Simulation summary

Q: What does r2SCAN give for aluminum replacing gallium (Al_Ga) in Ti4GaN2 in Cmcm (1 in 6)?
A: The density of electronic states g(E) within roughly 0.4 eV on either side of the Fermi level is 0.450 states/eV per atom.

Q: What does BEEF-vdW give for TaNbMo2P4 in P3m1?
A: The density of electronic states g(E) within roughly 0.4 eV on either side of the Fermi level is 0.415 states/eV per atom.

Task: estimate the r2SCAN result for L12 Ni3Al.
Answer: density of electronic states g(E) within roughly 0.4 eV on either side of the Fermi level 0.607 states/eV per atom, spin polarization around the Fermi energy -51.01 % and highest spin moment of any atom 0.343 μB
As measured, it has an ordered moment of 0.075 μB (cubic Cu3Au type (L1_2), for Ni, magnetisation).

Q: What does r2SCAN give for strontium replacing lanthanum (Sr_La) in La3Pt2CuIn3 in P31m (1 in 9)?
A: The density of electronic states g(E) within roughly 0.4 eV on either side of the Fermi level is 0.543 states/eV per atom.

Q: What does r2SCAN+D3(BJ)-ATM give for a neutral Ga-on-Pt antisite (site 2 of 4) in Hf2Pt9Ga in P4/mmm (24-atom cell)?
A: The density of electronic states g(E) within roughly 0.4 eV on either side of the Fermi level is 0.267 states/eV per atom.

Q: What does PBEsol give for Sc4Pd2HgIn in C2/m?
A: The density of electronic states g(E) within roughly 0.4 eV on either side of the Fermi level is 0.856 states/eV per atom.

Q: What does vdW-DF2 give for Heusler ErPd2In?
A: The density of electronic states g(E) within roughly 0.4 eV on either side of the Fermi level is 1.464 states/eV per atom, the spin polarization around the Fermi energy is -66.09 % and the highest spin moment of any atom is 2.599 μB.

Q: What does HSEsol give for silicon replacing germanium (Si_Ge) (site 3 of 4) in Zr2CuGe4 in Cmcm (12.5% Si)?
A: The density of electronic states g(E) within roughly 0.4 eV on either side of the Fermi level is 0.227 states/eV per atom.

Task: estimate the WC result for In substituting for Ag (4-fold site) in Sr2Ag3ZnAl4 in C222 (1 in 9).
Answer: density of electronic states g(E) within roughly 0.4 eV on either side of the Fermi level 0.456 states/eV per atom

Task: estimate the BLYP result for indium replacing tungsten (In_W) in D019 WIr3 (1 in 6).
Answer: density of electronic states g(E) within roughly 0.4 eV on either side of the Fermi level 0.490 states/eV per atom

Task: estimate the PBEsol result for hafnium replacing titanium (Hf_Ti) (6-fold site) in Ti4C3Ge MAX phase (3.12% Hf).
Answer: density of electronic states g(E) within roughly 0.4 eV on either side of the Fermi level 0.272 states/eV per atom

Task: estimate the PBEsol result for indium replacing aluminum (In_Al) in Nb2Cr3Al in R-3m (1 in 4).
Answer: density of electronic states g(E) within roughly 0.4 eV on either side of the Fermi level 0.665 states/eV per atom